How well do first-principles methods describe (NH4)2Pd(C2O4)2·2H2O (P21/c)?

Volume. Calculations give 9 Å³/atom with r²SCAN+rVV10. Experiment gives 9.69 Å³/atom (298 K, diffraction).